Computed values

## CrVN2(10-10) surface in P-3m1, trigonal
DFT (r2SCAN) results
surface energy σ: 2.28 J m⁻²

## LuHfC2 in R-3m
DFT (r2SCAN) results
bulk modulus K: 186 GPa

## Zn3Si2O7 in C2221, orthorhombic, temperature: 300
hybrid DFT (HSE06) results
lattice thermal conductivity (LTC) along the highest-LTC direction, HSE06-BTE, 300 K: 13.44 W/m·K
average isotopically pure lattice thermal conductivity at room temperature (BTE, HSE06): 12.36 W/m·K
four-phonon scattering fraction for heat-carrying phonons at room temperature (BTE, HSE06): 7.3 %
MFP below which phonons contribute 50% of κ_lat at room temperature (HSE06, BTE): 111.4 nm
aa component of the lattice thermal conductivity tensor at room temperature (phonon Boltzmann equation, DFT-HSE06): 12.07 W/m·K
lattice thermal conductivity along the b axis at room temperature from the Boltzmann transport equation with HSE06: 10.60 W/m·K

## ThVO3 in Pnma
r²SCAN+U results
shear elastic modulus: 73 GPa
Young's modulus: 191 GPa

## TlBa6Zr6SbO21 in R-3
DFT (r2SCAN) results
magnetization M: 0.00 μB per atom

## Li5SbO5 in C2/m, monoclinic
DFT (r2SCAN) results
theoretical band gap: 3.56 eV

## Ti2V3O10 in Pmn21
r²SCAN+U results
ρ_calc: 4.47 g cm⁻³
formation energy with respect to competing phases: 19 meV/atom

## BiAuO2 in P212121, orthorhombic
Meep, on r²SCAN with the gap of HSE06 results
WGP extinction ratio at 248 nm: 55.1 dB
WGP transmittance at 248 nm: 40 %

## Na3Mn6Ga2As6Te2(0001) surface in P-3m1, trigonal
DFT (r2SCAN) results
surface energy σ: 0.29 J m⁻²

## Y15Bi4Mg5AsSe15 in R-3m, rhombohedral
r²SCAN+rVV10 results
formation energy: -1.61 eV per atom

## LaO(O2) in C2/m, monoclinic
r²SCAN, of the electrons alone, at long wavelengths results
n_max − n_min: 1.912
real part of the refractive index: 2.864

## Ca2YC6 in I4/mmm, tetragonal
DFT-PBEsol results
magnetization M: 0.00 μB per atom

## Ag3TaTe4 in P-43m, cubic
DFT (r2SCAN) results
magnetization M: 0.00 μB per atom

## InSnI3 in R3c
r²SCAN+rVV10 results
ρ_calc: 4.67 g cm⁻³
formation energy with respect to competing phases: 57 meV/atom
cohesive energy per atom: 2.53 eV per atom

## ZrRhAs in F-43m, cubic, carriers: holes
a thermal average over PBEsol's bands (fitted to HSE06's, with spin-orbit coupling) results
m*_h,cond (HSE06 bands): 0.508 m_e

## Re3Ni in Pm-3m, cubic
DFT-PBEsol results
theoretical band gap: 0.00 eV

## MgAl2Ti3O10 in Amm2, orthorhombic
DFT (r2SCAN) results
magnetization M: 0.00 μB per atom

## LiAgMgGeTe4 in I-4, tetragonal
DFT (r2SCAN) results
volume per atom: 31.9 Å³ per atom

## silver(I) bromide (AgBr) in P4/nmm, tetragonal
hybrid DFT (HSE06) results
theoretical band gap: 2.32 eV
measured: AgBr (Fm-3m): band gap 2.8 eV (probably from optical gap)

## Ag2CuSbS4 in I-42m, tetragonal
hybrid DFT (HSE06) results
formation energy: -0.22 eV per atom

## Al4As2S3 in Cc, monoclinic
r²SCAN+rVV10 results
bulk modulus K: 49 GPa

## Ga13O2N11(001) surface in I-4m2, tetragonal
DFT-PBEsol results
surface energy σ: 0.69 J m⁻²

## Zr2CoNiGeSb in P21/m, monoclinic
r²SCAN, with independent particles results
k (film, λ = 365 nm): 2.22
Re(ñ) of the film at 365 nm: 2.90

## molybdenum(IV) oxide (MoO2) in P31m, trigonal
hybrid DFT (HSE06) results
volume per atom: 13.8 Å³ per atom
measured: MoO2 (P21/c): volume 10.96 Å³/atom (diffraction)